Computed values

Crystal & Symmetry & System & Method & Remark & Result & measured \\
\hline
CaZrSiO$_{5}$ & C2/c & - & DFT (r2SCAN) & - & volume 13 Å³/atom & - \\
thallium gallium oxide (TlGaO$_{2}$) & Ima2 & - & DFT (r2SCAN) & - & net moment 0.0 μB/atom & - \\
cesium calcium cobalt oxide (CsCaCo$_{2}$O$_{6}$) & Fm-3m & - & DFT (r2SCAN) & - & density 5.63 g/cm³; energy above competing phases 420 meV/atom; cohesive energy 4.17 eV/atom; states at Fermi level 0.54 per eV per atom & - \\
copper cobalt fluoride (CuCoF$_{6}$) & P2$_{1}$/c & - & DFT (r2SCAN) & - & energy of formation -1.9 eV/atom & - \\
kotulskite (PdTe) & P63/mmc & - & DFT (PBE) & - & energy of formation -0.4 eV/atom & formation enthalpy = -37.7 kJ/mol (kotulskite, 298.15 K) \\
Cs2ThI3Cl3 & R3m & - & DFT (r2SCAN) & - & energy of formation -2.1 eV/atom & - \\
matlockite-type CaBrF & - & - & r2SCAN+rVV10 & - & volume 20 Å³/atom & - \\
silver manganese telluride (Ag$_{2}$MnTe$_{2}$) & Cc & - & DFT (r2SCAN) & - & energy of formation -0.3 eV/atom & - \\
magnesium rhodium hydride (MgRh$_{3}$H$_{4}$) & P4/mmm & - & DFT (r2SCAN) & - & volume 9 Å³/atom & - \\
BaBOF$_{3}$ & P2$_{1}$ & - & DFT (PBE) & - & energy of formation -3.2 eV/atom & - \\
intermetallic LiCaBi & P-62m & - & DFT (PBE) & - & net moment 0.0 μB/atom & - \\
As7 Cs1 K1 Rb1 & P1, no. 1 & - & DFT (r2SCAN) & - & calculated band gap 1.5 eV & - \\
lutetium mercury fluoride (LuHgF$_{3}$) & Pm-3m & - & hybrid DFT (HSE06) & - & net moment 0.0 μB/atom & - \\
BaZr(BO3)2 & R-3m & - & hybrid DFT (HSE06) & - & energy of formation -3.1 eV/atom & - \\
nickel manganese fluoride (NiMnF$_{6}$) & R-3 & - & hybrid DFT (HSE06) & - & volume 12 Å³/atom & - \\
Cs2KEuCl6 & Fm-3m & - & r2SCAN+rVV10 & the magnetic order is undecided & largest atomic moment 6.10 μB; magnetisation 0.20 T; lead of parallel spins over the best other order 0.0 meV per magnetic atom & - \\
gold lead phosphide (Au$_{2}$PbP$_{2}$) & Cmcm & - & DFT (r2SCAN) & - & bulk modulus 92 GPa & - \\
cesium nickel chloride (Cs$_{3}$NiCl$_{5}$) & I4/mcm & compare: mixture & RPBE & - & volume in RPBE 41.32 Å³ per atom; formation energy in RPBE -1.526 eV per atom & - \\
sodium hafnium telluride (NaHfTe$_{2}$) & R-3m & - & DFT (r2SCAN) & - & volume 28 Å³/atom & - \\
lead manganese sulfide (Pb$_{3}$MnS$_{4}$) & P4/nmm & - & DFT (r2SCAN) & - & largest atomic moment 4.03 μB; magnetisation 0.00 T; lead of parallel spins over the best other order -411 meV per magnetic atom & - \\
BeB$_{2}$C$_{2}$ & P6$_{3}$/mmc & - & DFT (r2SCAN) & - & density 2.33 g/cm³; energy above competing phases 27 meV/atom; cohesive energy 6.41 eV/atom & - \\
HgIBr & Pna21 & - & hybrid DFT (HSE06) & - & calculated band gap 2.6 eV & HgIBr (alloy, Cmc21): band gap = 2.7 eV (approximate absorption edge from UV-vis diffuse reflectance) \\
cesium iron zinc phosphide (CsFeZnP$_{2}$) & P2$_{1}$/c & transition: Néel & r2SCAN linear response, Monte Carlo & - & Néel temperature by linear response 714 K & - \\
intermetallic LiYSn & P6$_{3}$mc & - & DFT (r2SCAN) & - & net moment 0.0 μB/atom & - \\